Computed values

| Crystal | Space group | Case | lab value | Theory | Atomic volume [Å³ per atom] |
|---|---|---|---|---|---|
| monoclinic SnCl4 | #13 | - | - | PET-MAD-S 1.6+D3(BJ) (machine-learned potential) | 27 |
| monoclinic ScAlO3 | #12 | (001) biaxial strain, ε = -0.75% | unstrained ScAlO3 (Pnma): volume 9.30 Å³/atom (283 K, diffraction) | PET-OMAD-S (machine-learned potential) | 10 |
| hexagonal WS2 | #194 | (0001) biaxial strain, ε = +2% | unstrained WS2 (P63/mmc): volume 17.68 Å³/atom (diffraction) | GFN1-xTB (tight binding) | 18 |
| HfZrTi2O8 | C222 | - | - | PET-OMat-S (machine-learned potential) | 13 |
| FeCoAs2 | Pmn21 | -1.2% biaxial strain in the (001) plane | - | PET-OMAD-S (machine-learned potential) | 13 |
| NaMgVO4 | Cmcm | - | - | PBE | 12 |
| rhombohedral ordered AlAs0.25Sb0.75 | #160 | (0001) biaxial strain, ε = +1% | - | PBE | 29 |
| cubic ThS | #225 | - | volume 22.93 Å³/atom (diffraction) | rVV10 | 24 |